Calculated properties

Calculations on LuGa2AlO6 (R3, #146) with PBE yield a hole mass (harmonic mean over directions) of 2.019 m_e. Calculations on CdGa2GeN4 (I-4) (+1.5% biaxial strain in the (001) plane, other dimensions held) with WC yield a hole mass (harmonic mean over directions) of 0.269 m_e. With WC, we obtain for SnPb2O6 (C2/m, #12) a volume of 12.8 Å³ per atom. With PBE, we obtain for MnP-type platinum monogermanide a density of states within about 0.2 eV of the Fermi level of 0.256 states/eV per atom. Calculations on Ag12Sn3Sb (Pmm2, #25) (-1.5% uniaxial strain along [100]) with r2SCAN yield a lattice constant a of 4.728 Å, a lattice constant b of 6.110 Å, a lattice constant c of 10.48 Å, a density of 9.720 g/cm³, a mean distance to the nearest neighbour of 2.931 Å and a shortest distance from Ag to its first shell of neighbours of 2.913 Å. Calculations on PtSSe (C2/m, #12) (+4.5% biaxial strain in the (010) plane, other dimensions held) with PBE+D3(BJ) (remark: doubtful) yield a density of states within about 0.2 eV of the Fermi level of 0.114 states/eV per atom. Calculations on CuGaSTe (Amm2) with PBEsol yield a density of 5.375 g/cm³, a mean distance to the nearest neighbour of 2.373 Å, a lattice constant a of 8.070 Å, a lattice constant b of 8.040 Å and a lattice constant c of 11.16 Å. Calculations on CdSn4S2Te3 (I4mm, #107) with PET-MAD-S 1.6 (machine-learned potential) yield an energy of formation of -0.33 eV per atom. With PBEsol, we obtain for K (Im-3m) a volume of 70.9 Å³ per atom. As measured, K (Im-3m) has a volume of 71.77 Å³/atom (66 K, diffraction). With PBE, we obtain for Cu7MnAs4 (P-42m, #111) (at 1 GPa) a lattice constant a of 5.952 Å, a lattice constant c of 5.555 Å, a density of 6.745 g/cm³, a mean distance to the nearest neighbour of 2.379 Å and a mean distance from the Cu site to its first shell of neighbours of 2.712 Å. With HSE06@PBE, we obtain for a sheet of Sb2SSeTe (+3% biaxial strain in its plane) (remark: doubtful) an electron affinity of 4.41 eV. Calculations on SnSi2Ge3 (Imm2, #44) (-1.2% biaxial strain in the (001) plane) with PBEsol yield a lattice constant a of 3.994 Å, a lattice constant b of 11.97 Å, a lattice constant c of 5.779 Å, a density of 4.722 g/cm³, a mean distance to the nearest neighbour of 2.418 Å and a shortest distance from Sn to its first shell of neighbours of 2.586 Å. With r2SCAN, we obtain for AgMnGe2O6 (P2, #3) a calculated gap between filled and empty bands at the mesh's k-points, which can be wider than the band gap (0 if under 0.1 eV) of 0.43 eV. Calculations on Mg4CdCoO6 (P-3m1, #164) with PET-OMat-S (machine-learned potential) yield a volume of 10.3 Å³ per atom. With WC, we obtain for antiperovskite tetramanganese nitride (remark: doubtful) a density of states within about 0.2 eV of the Fermi level of 1.009 states/eV per atom, a spin polarisation near the Fermi level of 55.86 % and a largest spin moment on one atom of 2.797 μB. When it is measured, the ordered moment is 3.8 μB (for Mn, 1a site). Calculations on TiPS3 (R-3, #148) with HSE06 (remark: doubtful: a missing or small moment may come from starting with too little spin, or none) yield a largest spin moment on one atom of 0.000 μB.